Computed values

t-Na3SbS4 by HSE (remark: the highest polar mode's) → long-wavelength transverse optical (TO) phonon frequency 402 cm-1
Ti4CdCu3O12 (Im-3) by r2SCAN+D3, with HSE06's ε∞ → total (electronic + ionic) dielectric constant 160.0
GaTb4SbS9 (Aea2) by r2SCAN0 (remark: 4f levels left out) → calculated min. direct gap 4.11 eV [lab value: band gap = 2.44 eV (orthorhombic)]
IrSi3 (P63mc) by optB88-vdW → V/N 16.1 Å³/atom [lab value: volume = 13.57 Å³/atom (diffraction)]
GaY (Cmcm) by PET-OMATPES (a learned potential that was trained on r2SCAN), at its own relaxed structure and not DFT's → formation enthalpy -0.78 eV per atom [lab value: formation enthalpy = -140 kJ/mol (powder, high-temperature direct synthesis calorimetry)]
Heusler GaVCo2 by GGA-PBE → unit cell dimension a 5.764 Å [lab value: a = 5.779 Å]
alpha-BeCl2 by r2SCAN0 → unit cell dimension a 5.414 Å, unit cell dimension b 10.083 Å, c-axis length 5.215 Å [lab value: a = 5.285, b = 9.807, c = 5.227 Å (diffraction, on the paper's own axes)]
Nb4Sr5O15 (P-3c1) by B3LYP → optical permittivity ε_opt 4.20
β-MoAg2O4 by HSE06+D3 (remark: D3 may have made this false) → optical permittivity ε_opt 4.25
1T-SnSe2 (P-3m1) by optB86b-vdW → formation enthalpy -0.34 eV per atom [lab value: formation enthalpy = -125 kJ/mol, or -0.432 eV/atom (298 K)]
α-SrSiO3 (C2/c) by B3LYP → V/N 15.3 Å³/atom [lab value: volume = 14.87 Å³/atom (293 K, diffraction)]
KSbSe2 (P-1) by PBE+D3 → unit cell dimension a 6.387 Å, unit cell dimension b 6.377 Å, c-axis length 12.420 Å, α 99.55 deg, unit-cell angle β 99.35 deg, lattice angle γ 102.86 deg
orthorhombic PbSrO3 (Pnma), structure relaxed at the r²SCAN level by QSGW with the vertex → calculated min. direct gap 2.01 eV [lab value: band gap = 1.76 eV (optical)]
InAlP2 (I-42d) by r²SCAN → unit cell dimension a 5.691 Å, c-axis length 11.327 Å
Ta4Ba5O15 (P-3m1) by HSEsol → optical permittivity ε_opt 4.25
monoclinic GaTlSe2 (C2/c) by r2SCANh → V/N 28.6 Å³/atom [lab value: volume = 28.00 Å³/atom (diffraction)]
USi2 (I41/amd) by PBE0 (remark: in its own antiferromagnetic order) → magnetization M 0.00 μB per atom
Co2Na7O6 (C2/c), structure relaxed at the r²SCAN level by PBEsol with its own U and V → spin moment per Co atom 2.63 Bohr magnetons
2H-MoSe2 (P63/mmc), geometry optimized at the r²SCAN+rVV10 level by evGW0 → calculated min. direct gap 1.81 eV [lab value: smallest direct gap = 1.55 eV (single crystal, 300 K, A exciton transition energy, exciton binding not added, piezoreflectance)]
KOH (P21/c) by MACE-MPA-0 (a learned potential that was trained on PBE), at its own relaxed structure and not DFT's → formation enthalpy -1.30 eV per atom [lab value: KOH (α, P21/m): formation enthalpy = -424.72 kJ/mol (298.15 K, solution calorimetry)]
Ga3Co (P42/mnm) by r2SCAN+D3 → spin moment per Co atom 0.00 Bohr magnetons
NaCeP2Se6 (P21/c) by r2SCAN+D4 → magnetization M 0.10 μB per atom
CuSCN (Pbca) by r2SCANh → formation enthalpy 0.12 eV per atom
FeTe2O5Br (P21/c) by HSE06+D3 (remark: D3 may have made this false) → formation enthalpy -1.12 eV per atom